Simulation summary

MACE-MPA-0 (machine-learned potential) predicts that Ti2Pt2Au2InAl (No. 115) has a bulk modulus of 128 GPa. PET-OMat-S (machine-learned potential) predicts that Ti2TaMoSi4 (titanium tantalum molybdenum silicide) (No. 25) has a lowest optical phonon at the zone centre (negative if imaginary) of 97.25 cm⁻¹. DFT (r2SCAN) predicts that ZrCu2SiGe (No. 63) has a density of states within about 0.4 eV of the Fermi level of 0.265 states/eV per atom, a highest zone-centre vibration of the computed cell of 443.6 cm⁻¹ and an energy of mixing from ZrCu2Si2 and ZrCu2Ge2 in the I4/mmm structure of 4.849 meV/atom. MS2 predicts that K2InH5 (potassium indium hydride) (No. 123) has a mean electron mass of 0.43 m_e. rVV10 gives germanium selenide (No. 166) a volume of 25.3 Å³/atom. When GeSe (Pnma) is measured, the volume is 22.91 Å³/atom (diffraction). hybrid DFT (HSE06) gives intermetallic Zr6WPt (No. 139) ([110] axis strained uniaxially by -2.4%) (remark: without LO-TO splitting) a top optical phonon of 209 cm-1. DFT (PBEsol) predicts that intermetallic Ba2EuCaMg2 (No. 139) (remark: not the ground state) has a density of 3.610 g/cm³, a mean distance to the nearest neighbour of 3.621 Å, a lattice constant a of 5.951 Å, a lattice constant c of 26.78 Å, a mean distance from Ba to its 8 nearest neighbours of 3.727 Å and a mean distance from Eu to its 8 nearest neighbours of 3.719 Å. DFT (LDA) predicts that O1-nickel dioxide (No. 164) (remark: doubtful: it relaxed to a cell whose proportions differ from the given one's by over 8%; without LO-TO splitting) has a top optical phonon of 660 cm-1. HISS gives Ca2VO3 (calcium vanadium oxide) (No. 71) (+1.6% strain along [010], no Poisson relaxation) a largest spin moment on one atom of 2.466 μB, an energy relative to the unstrained cell of 2.642 meV/atom and a uniaxial stress, positive in tension of 4.161 GPa. HSE06+D3(BJ) gives SnPtS3Se (No. 8) ([001] axis strained uniaxially by +3%) a volume of 20.9 Å³/atom. WC predicts that Sn3Zn2SeSTe3 (No. 8) has a calculated smallest direct gap of 0.624 eV. DD-r2SCANH predicts that Li4RaSb2 (R-3m) has a calculated band gap of 1.34 eV. DFT (PBEsol) gives B2 iron monosilicide a longitudinal speed of sound in a polycrystal of 7.930 km/s, a transverse speed of sound in a polycrystal of 4.299 km/s and an elastic Debye temperature of 658.4 K. Measurements on FeSi (P213) find a Debye temperature of 520 K. DFT (r2SCAN) predicts that NaCaLaCl6 (sodium calcium lanthanum chloride) (No. 143) (remark: without LO-TO splitting) has a top optical phonon of 241 cm-1. DFT (PBEsol) gives Cs2KNaOI2 (No. 71) ((001)-plane biaxial strain: -2.4%) an energy relative to the unstrained cell of 6.188 meV/atom and a mean in-plane stress, positive in tension of -1.205 GPa. DFT (r2SCAN) predicts that SiSn (No. 51) has a lattice constant a of 4.179 Å, a lattice constant b of 4.255 Å, a lattice constant c of 6.061 Å, a density of 4.523 g/cm³ and a mean distance to the nearest neighbour of 2.521 Å. TPSS predicts that intermetallic W5Al (No. 65) has a calculated band gap of 0.00 eV. MACE-MPA-0 (machine-learned potential) gives Ti6InGe (titanium indium germanide) (No. 187) a lowest optical phonon at the zone centre (negative if imaginary) of 97.38 cm⁻¹. DFT (PBEsol) gives TiAgB (titanium silver boride) (No. 63) ((100)-plane biaxial strain: -1.2%) a density of states within about 0.2 eV of the Fermi level of 0.382 states/eV per atom and a mean in-plane stress, positive in tension of -3.354 GPa. DFT (LDA) gives Ga2NAs (No. 156) a volume of 16.2 Å³/atom. ωB97X predicts that chalcopyrite copper aluminum diselenide ((100)-plane biaxial strain: +2%) has a calculated smallest direct gap of 6.695 eV. Experimentally, unstrained CuAlSe2 (chalcopyrite, I-42d) has a band gap of 2.67 eV. DFT (PBEsol) gives Ce2BiO2 (I4/mmm) a density of states within about 0.2 eV of the Fermi level of 2.638 states/eV per atom, a spin polarisation near the Fermi level of 90.88 % and a largest spin moment on one atom of 0.502 μB. DFT (LDA) gives intermetallic TaVPd10 (No. 12) (at the lattice parameters of HfTaPd10) a density of states within about 0.4 eV of the Fermi level of 0.807 states/eV per atom, a spin polarisation near the Fermi level of 23.74 % and a largest spin moment on one atom of 1.223 μB. hybrid DFT (HSE06) gives IrAl (P3m1) a calculated band gap of 0.00 eV.